Computed values

[HISS] CH6BF4N3 (R3m), at 2 GPa: calculated energy gap = 8.22 eV; vs observed: CH6BF4N3 (R3m) at ambient pressure: optical gap = 6.42 eV (UV transmission cut-off edge)
[PBEsol] Zn2Al (C2/c): calculated energy gap = 0.00 eV
[LDA] cubic NRb3 (Pm-3m, #221): calculated energy gap = 0.00 eV
[LDA] orthorhombic I4Li2Mg (Cmmm, #65): calculated energy gap = 3.14 eV
[vdW-DF-cx] GeSeTe, 2D sheet, -0.5% equibiaxial in-plane strain: calculated energy gap = 0.00 eV
[HSE06+D3] β-InSe, uniaxial [0001] strain of -2%: calculated energy gap = 1.12 eV; vs observed: unstrained InSe (P63/mmc): band gap = 1.28 eV
[r2SCAN+D3(BJ)] AlPO2Se2 (P1): calculated energy gap = 2.91 eV
[PBEsol] hexagonal CuLaPb (P6_3mc, #186), biaxial ε_∥ = -1.5%, (10-10) plane: calculated energy gap = 0.00 eV